DFT results

C18H15Cl3PSb in P-1 by HSE => calculated least direct gap 3.76 eV, calculated band gap with spin-orbit coupling 3.66 eV, calculated least direct gap with spin-orbit coupling 3.72 eV
KPd<sub>2</sub>S<sub>3</sub> in R-3m, no. 166 by HSE => calculated least direct gap 1.79 eV, calculated band gap with spin-orbit coupling 1.76 eV
Ba6CeO8 in Fm-3m by HSE => calculated least direct gap 4.22 eV, calculated band gap with spin-orbit coupling 4.06 eV
KCu(SO<sub>4</sub>)<sub>2</sub> in P-1, no. 2 by HSE => calculated least direct gap 2.15 eV, calculated band gap with spin-orbit coupling 2.12 eV
LiVO(PO4) in P-1 by HSE => calculated least direct gap 3.22 eV
yavapaiite-type BaMo(PO<sub>4</sub>)<sub>2</sub> by HSE => calculated least direct gap 1.92 eV
Ba<sub>3</sub>SrRe<sub>2</sub>N<sub>6</sub> in P-3m1, no. 164 by r²SCAN => calculated least direct gap 2.39 eV, calculated band gap with spin-orbit coupling 2.33 eV
Ti<sub>3</sub>SeBr<sub>4</sub>Cl<sub>3</sub> in P3, no. 143 by HSE => calculated least direct gap 2.38 eV
CsNaZrCl<sub>6</sub> in P-31c, no. 163 by HSE => calculated least direct gap 5.20 eV, calculated band gap with spin-orbit coupling 5.18 eV
BaO in P6<sub>3</sub>/m, no. 176 by HSE => calculated least direct gap 2.62 eV, calculated band gap with spin-orbit coupling 2.42 eV; vs experiment: BaO (Fm-3m): band gap 4.2 eV (single crystal); BaO (NaCl type, Fm-3m): smallest direct gap 3.98 eV (single crystal, 2 K, direct gap at X point)
tetragonal K<sub>2</sub>TeBr<sub>6</sub> by HSE => calculated least direct gap 2.97 eV, calculated band gap with spin-orbit coupling 2.53 eV, calculated least direct gap with spin-orbit coupling 2.68 eV; vs experiment: K2TeBr6 (P21/c): optical gap 2.17 eV (optical)
SrScS<sub>2</sub>F in P4/mmm, no. 123 by HSE => calculated least direct gap 2.74 eV, calculated band gap with spin-orbit coupling 2.21 eV